First-principles data

| Formula | Space group | Method | Bulk modulus K [GPa] | experiment |
|---|---|---|---|---|
| HfTi2Al | P4/mmm | DFT-r2SCAN | 105 | - |
| Sc4AuAl3 | P4/mmm, No. 123 | DFT-r2SCAN | 88 | - |
| La2Mg3Ni2Ga | Cm, No. 8 | DFT-r2SCAN | 60 | - |
| Sr4CaAu2O8 | I4/mmm, No. 139 | DFT-r2SCAN | 103 | - |
| Ba3SnNb2O9 | P-3m1, No. 164 | DFT-r2SCAN | 104 | - |
| MgMn5Se6 | C2/m | DFT-r2SCAN | 71 | - |
| NbAu3 | P4/mmm, No. 123 | DFT-r2SCAN | 166 | - |
| NiIr7 | Fm-3m, No. 225 | DFT-r2SCAN | 351 | - |
| Ca6In5Bi | Cmmm | DFT-r2SCAN | 37 | - |
| SrCaY2Se4 | P2/m, No. 10 | r2SCAN+rVV10 | 67 | - |
| Fe2Pd3 | Cmcm, No. 63 | DFT-r2SCAN | 172 | - |
| Mg3FeO4 | P21/m, No. 11 | r2SCAN+U | 161 | Mg0.75Fe0.25O (alloy, Fm-3m): bulk modulus = 160 GPa (300 K, spin-crossover EOS refit) |
| AlB2-type LuB2 | - | DFT-r2SCAN | 183 | - |
| La3Zn11 | Immm, No. 71 | DFT-r2SCAN | 71 | - |
| MnCoB | Pnma, No. 62 | DFT-r2SCAN | 201 | - |
| Co5MnS8 | F-43m, No. 216 | DFT-r2SCAN | 106 | - |
| Pt6AlSn | P4/mmm, No. 123 | DFT-r2SCAN | 233 | - |
| ZrPtGe | Pnma, No. 62 | DFT-r2SCAN | 182 | - |
| Y2O2Te | I4/mmm, No. 139 | DFT-r2SCAN | 86 | - |
| Ta2V3Ir | P63/mmc, No. 194 | DFT-r2SCAN | 245 | - |
| BaS3 | P21212, No. 18 | r2SCAN+rVV10 | 35 | - |
| ZrTi2Mn | P4/mmm, No. 123 | DFT-r2SCAN | 127 | - |
| SrCaB12 | P4/mmm, No. 123 | DFT-r2SCAN | 154 | - |
| YO | Fddd | DFT-r2SCAN | 78 | - |
| CaMgGa2Al | I-4m2 | DFT-r2SCAN | 58 | - |
| C9H8MgN2O6 | Cc, No. 9 | r2SCAN+rVV10 | 22 | - |
| BiMgO3 | R-3, No. 148 | DFT-r2SCAN | 132 | - |
| Mn5C2 | C2/c, No. 15 | DFT-r2SCAN | 139 | - |
| Sr5Rh2 | C2/c, No. 15 | DFT-r2SCAN | 27 | - |
| La4AsP2S | Imma | r2SCAN+rVV10 | 79 | - |
| WNi2Ir | I-4m2, No. 119 | DFT-r2SCAN | 307 | - |
| TaPd3Zn2 | P4/mmm | DFT-r2SCAN | 180 | - |